Computed values

FrBaF3 (space group R3c) by PBE0+SOC => calculated VBM–CBM gap 7.81 eV
Tl3ClBr2 (space group P-3m1) by WC => calculated VBM–CBM gap 2.23 eV
SrMgAsBr (space group P4/nmm) by HSE => calculated VBM–CBM gap 2.15 eV
VIr2Rh (space group P4/mmm), +2% biaxial strain in the (110) plane by optB88-vdW => calculated VBM–CBM gap 0.00 eV
Mg3Ni2Cu (space group Cmmm) by DFT-LDA => calculated VBM–CBM gap 0.00 eV
YInGaAlP4 (space group Pm) by BLYP => calculated VBM–CBM gap 0.97 eV
Ca3BeN2O (space group P4/mmm) by HSE => calculated VBM–CBM gap 2.26 eV
lutetium disilicate (space group Fd-3m) by HSE => calculated VBM–CBM gap 7.00 eV; vs experimental value: Lu2Si2O7 (C2/m): optical gap 7.15 eV (10 K, exciton peak in synchrotron VUV luminescence excitation)
Mg2CdO3 (space group C2/c) by optB86b-vdW => calculated VBM–CBM gap 1.66 eV
GeAs4STe6 (space group P-3m1) by HSE03 => calculated VBM–CBM gap 0.43 eV
MgTe (space group P42/mnm), at 1.5 GPa by SCAN+rVV10 => calculated VBM–CBM gap 3.14 eV; vs experimental value: MgTe (F-43m) at ambient pressure: band gap 3.5 eV (quoted in the Experimental column of Table 1)
SrCaAgBi (space group F-43m), fixed SrCaAgSb cell by HLE17 (remark: doubtful: the gap is so narrow that the bands may be crossed or inverted) => calculated VBM–CBM gap 0.09 eV
TiHg (space group Pmma), fixed TiAu cell by HSE => calculated VBM–CBM gap 0.00 eV
Ta5Cr (space group C2/m), -2% uniaxial strain along [001] by r2SCAN+rVV10 => calculated VBM–CBM gap 0.00 eV
SrCoO6Br (space group P312) by TASK => calculated VBM–CBM gap 1.53 eV
ReAg8 (space group I4/mmm) by r²SCAN => calculated VBM–CBM gap 0.00 eV
InGaS2 (space group P21/m), biaxial ε_∥ = +0.8%, (010) plane by r2SCANh => calculated VBM–CBM gap 1.69 eV
Ba4As5P7 (space group P1) by HSE => calculated VBM–CBM gap 1.87 eV
B3N2P (space group Imm2), biaxial ε_∥ = -1%, (100) plane by SCAN+rVV10 => calculated VBM–CBM gap 1.07 eV
InGa3P2Sb2 (space group R3m), shear strain of +3% between the [11-20] and [1-100] directions by DFT-LDA => calculated VBM–CBM gap 0.00 eV
Mg3Mn3Se4Te2 (space group P3m1), biaxial ε_∥ = +2%, (0001) plane by PBEsol+DMFT (remark: not the ground state) => calculated VBM–CBM gap 1.59 eV
CsNaMg2P2 (space group P4mm) by BEEF-vdW => calculated VBM–CBM gap 1.03 eV
ferroelectric LN, uniaxial strain ε = +2.4% along [0001] by GW (G0W0 from HSE06) => calculated VBM–CBM gap 5.58 eV; vs experimental value: unstrained LiNbO3 (R3c): optical gap 3.81 eV (optical absorption)
In4GaPAs4 (space group Imm2) by HISS => calculated VBM–CBM gap 1.04 eV